Computed values

Crystal & Space group & System & Theory & Calculated VBM–CBM gap [eV] & expt. \\
\hline
In5P2As3 & I-4m2 & +1.6% biaxial strain in the (110) plane & hybrid DFT (HSE06) & 0.58 & In5P2As3 (alloy, F-43m): band gap = 0.79 eV (film, 77 K, photoluminescence) \\
Sc2In2Al3Sb7 & Cm & - & hybrid DFT (HSE06) & 0.00 & - \\